Calculated properties

We ran LDA on the (010) surface of TiNiS2 in Imm2 (11.2 Å film) and found that its workfunction is 5.12 eV.
We ran PBEsol on S substituting for N (site 3 of 4) in alpha-Si3N4 in P31c (1 in 16) (remark: doubtful: it includes the strain energy of another functional's geometry) and found that its substitution energy is 4.95 eV.
When a neutral In vacancy in corundum-type In2O3 in R-3c (30-atom cell) is calculated with LDA, the cell spin magnetic moment is 3 μ_B and the largest local magnetic moment (spin contribution) is 0.554 μ_B.
When the TiAu₄ (110) surface in I4/m (slab thickness = 13.6 Å) is calculated with WC (remark: doubtful: it includes the strain energy of another functional's geometry), the surface energy γ is 1.40 J/m2.
We ran PBEsol on Al₂SbAs in P4̄m2 (remark: doubtful) and found that its total (electronic + ionic) dielectric constant is 13.1.
We ran r²SCAN on Nb substituting for Hf in HfZr3N4 in Cmmm (1 in 4) and found that its DOS near E_F (about ±0.4 eV) is 0.317 states/eV per atom.
We ran HSE06 on a neutral As-on-In antisite in In₄As₃P in P4̄3m (32-site supercell) and found that its calculated largest eigenvalue gap in the neighborhood of the Fermi level is 0.882 eV and its calculated occupied-unoccupied gap is 0.882 eV.
We ran MS2 on Pd₃Zn in P6₃/mmc (remark: doubtful: it includes the strain energy of another functional's geometry) and found that its formation energy is -0.29 eV atom⁻¹.
When LiGaO2 in Pna21 is calculated with r²SCAN, the unit cell dimension a is 5.410 angstrom, the unit cell dimension b is 6.355 angstrom and the unit cell dimension c is 5.010 angstrom. In the lab, it shows a = 5.406, b = 6.38, c = 5.013 Å (beta, orthorhombic, Pna2_1 setting, X-ray powder diffraction, on the paper's own axes).
When GePb₂SiC₃Sn in Pmm2 is calculated with LDA, the volume per atom is 17.1 A^3/atom.
When Zn at the Ge position in Al₆SiGe in P6̄m2 (25% Zn doping) is calculated with r²SCAN, the DOS near E_F (about ±0.4 eV) is 0.400 states/eV per atom.
We ran HSE06@PBE on a 2D sheet of InS in P6₃/mmc (2-layer slab) and found that its calculated band gap E_g is 2.12 eV. In experiments on bulk InS (Pnnm), the band gap is 1.9 eV (single crystal, 300 K, optical measurements).
We ran PBE on the Sn₂S₃Te (010) surface in Imm2 (slab thickness = 8.0 Å) and found that its calculated band gap E_g is 0.50 eV.
When a neutral Ti-on-In antisite in InTiF₄ in P4̄3m (24-site supercell) is calculated with PBEsol (remark: doubtful), the largest local magnetic moment (spin contribution) is 1.131 μ_B.
When a sheet of MoW2S6 in Cm (1 layer) is calculated with SCAN, the ionization energy is 6.02 eV.
We ran PET-OMat-S (machine-learned potential) on the YScInN₃ (100) surface in C2/m (slab thickness = 9.8 Å) and found that its surface energy γ is 2.06 J/m2.
We ran r2SCANh on InGa₂AlO₆ in R3 (remark: doubtful: it includes the strain energy of another functional's geometry) and found that its ΔH_mix relative to In₃AlO₆ (R3) and Ga₃AlO₆ (R3) is 19.34 meV atom⁻¹.
We ran PET-OMAD-S (machine-learned potential) on Pb₃Sn₂SeTe₄ in I4mm and found that its volume per atom is 31.5 A^3/atom.
We ran PBEsol on the hexagonal MoP (112̄0) surface (slab thickness = 9.6 Å) and found that its surface energy γ is 2.75 J/m2.
We ran PET-MAD-S 1.6+D3(BJ) (machine-learned potential) on NbMoReS₆ in Cm and found that its volume per atom is 18.1 A^3/atom.
When In at the Al position in 3R-AgAlO₂ (1 of 7 replaced) is calculated with rev-vdW-DF2 (remark: doubtful: it includes the strain energy of another functional's geometry), the substitution energy is 4.44 eV.
We ran PBEsol on the (11-20) surface of CoCu in P-6m2 (4.9 Å film) and found that its magnetization M is 0.85 μ_B/atom.
When the InGaO₃ (0001) surface in R3̄ (slab thickness = 14.0 Å) is calculated with PBE+D3 (remark: doubtful: it includes the strain energy of another functional's geometry), the surface energy γ is 1.44 J/m2.
We ran PET-MAD-S 1.6 (machine-learned potential) on TiNiGe in Pnma and found that its volume per atom is 13.8 A^3/atom.
We ran PET-MAD-S 1.6 (machine-learned potential) on CuInTe₂ in P3m1 and found that its formation energy is -0.32 eV atom⁻¹. Experiment gives CuInTe2 (I-42d) a formation enthalpy of -107.1 kJ/mol.
When the TaVO₅ (010) surface in P2₁/m (slab thickness = 5.6 Å) is calculated with vdW-DF2, the ionization energy is 7.12 eV.
When a 2D sheet of InGaSSe in P6₃mc (2-layer slab) is calculated with LDA, the energy of cleavage is 0.16 J/m2.
We ran rSCAN on the Cd₃ZnSe₄ (010) surface in Cm (slab thickness = 4.2 Å) and found that its E_vac − E_CBM is 3.59 eV.
We ran LDA on C substituting for N in Na2NBr in P-6m2 (1 in 8) (remark: doubtful: it includes the strain energy of another functional's geometry) and found that its substitution energy is 0.92 eV.
When a (11-20) film of GaP (about 8 Å thick, with Sb for the outermost P) is calculated with HSE06@PBE, the E_vac − E_CBM is 3.46 eV.
When In₂PSb in P3m1 is calculated with PBE, the volume per atom is 31.3 A^3/atom.
When CoPdNi in I4mm is calculated with EAM (force field), the Hill shear modulus is 55.86 GPa, the Hill Young's modulus E_H is 150.5 GPa, the elastic stiffness c11 is 256.7 GPa, the elastic stiffness c12 is 95.52 GPa, the elastic stiffness c13 is 145.9 GPa and the elastic stiffness c33 is 191.0 GPa.